DFT results

SnGeF6 (R-3) by HSE06 => calculated least direct gap 6.34 eV, calculated band gap with spin-orbit coupling 5.92 eV
CrGeS3 (R-3) by HSE06 => calculated least direct gap 2.51 eV, calculated band gap with spin-orbit coupling 2.49 eV
BiScS3 (R3m) by HSE06 => calculated least direct gap 2.25 eV
Ba2WO5 (Pnma) by HSE06 => calculated least direct gap 4.42 eV, calculated band gap with spin-orbit coupling 4.33 eV, density 7.28 g/cm³, energy above competing phases -21 meV/atom [measured: band gap = 3.9 eV (powder, UV-vis diffuse reflectance)]
cubic double perovskite Sr2AlNbO6 by HSE06 => calculated least direct gap 4.61 eV, calculated band gap with spin-orbit coupling 4.58 eV, density 5.54 g/cm³, energy above competing phases -30 meV/atom
Li2CaSn2Te4 (R-3m) by HSE06 => calculated least direct gap 1.57 eV, calculated band gap with spin-orbit coupling 1.38 eV
CuTiO3 (Ibca) by r2SCAN+U => calculated least direct gap 1.79 eV
CsGeBi (Pnma) by HSE06 => calculated least direct gap 1.96 eV, calculated band gap with spin-orbit coupling 1.83 eV
Ge3SiTe6 (P1) by HSE06 => calculated least direct gap 1.80 eV
ZnGa2GeN4 (I-4) by HSE06 => calculated least direct gap 2.87 eV, calculated band gap with spin-orbit coupling 2.87 eV, density 6.11 g/cm³, energy above competing phases 22 meV/atom [measured: ZnGa2GeN4 (alloy, P63mc): band gap = 3.02 eV]
Sn2Ge (P43212) by HSE06 => calculated least direct gap 0.56 eV
Nb2V4O9 (P-3c1) by r2SCANh => calculated least direct gap 1.48 eV, calculated band gap with spin-orbit coupling 1.45 eV, density 5.40 g/cm³, energy above competing phases 2 meV/atom
GaP3N6 (P1) by r²SCAN => calculated least direct gap 4.36 eV
ScSbSe2S (I4/m) by HSE06 => calculated least direct gap 1.78 eV
VBO4 (P2/c) by HSE06 => calculated least direct gap 4.59 eV
Ba3BN3 (P63/m) by HSE06 => calculated least direct gap 0.84 eV, calculated band gap with spin-orbit coupling 0.78 eV
GaVO4 (P3121) by HSE06 => calculated least direct gap 5.11 eV
double perovskite Ba2LuTaO6 by PBE0 => calculated least direct gap 5.83 eV, calculated band gap with spin-orbit coupling 5.75 eV, density 8.19 g/cm³, energy above competing phases -77 meV/atom
Na3TaNb2O6 (P-6m2) by HSE06 => calculated least direct gap 2.24 eV
BeAsP (Pna21) by HSE06 => calculated least direct gap 2.35 eV, density 3.56 g/cm³, energy above competing phases 28 meV/atom
SnS (Ama2) by HSE06+D3 => calculated least direct gap 1.01 eV, density 5.52 g/cm³, energy above competing phases 17 meV/atom [measured: SnS (orthorhombic, Pnma): smallest direct gap = 1.3 eV (bulk), density = 5.22 g/cm³ (298 K)]
Ge4Se3S (R3m) by HSE06 => calculated least direct gap 0.45 eV
BeSiN2 (P-4m2) by HSE06 => calculated least direct gap 4.92 eV, density 3.29 g/cm³, energy above competing phases 10 meV/atom [measured: BeSiN2 (wurtzite, P63mc): density = 3.24 g/cm³ (calculated from lattice parameters, X-ray)]
K2SrCr2O8 (R-3m) by HSE06 => calculated least direct gap 4.44 eV, calculated band gap with spin-orbit coupling 4.27 eV
NaLiTe (Pnma) by HSE06 => calculated least direct gap 3.23 eV
PtGeO4 (I41md) by HSE06 => calculated least direct gap 2.81 eV
Cd2GeSiAs4 (I-4) by HSE06+D3 => calculated least direct gap 1.22 eV, calculated band gap with spin-orbit coupling 1.16 eV, density 5.50 g/cm³, energy above competing phases 0 meV/atom
LiAl3Sb2Te2 (P-4m2) by HSE06 => calculated least direct gap 2.04 eV, calculated band gap with spin-orbit coupling 1.78 eV
Si3B4O12 (P1) by r2SCAN+rVV10 => calculated least direct gap 6.68 eV
LiBiS2 (R-3m) by HSE06 => calculated least direct gap 2.02 eV
CoAlO3 (R-3) by HSE06 => calculated least direct gap 4.50 eV
TlBiS4 (Ibca) by HSE06 => calculated least direct gap 1.51 eV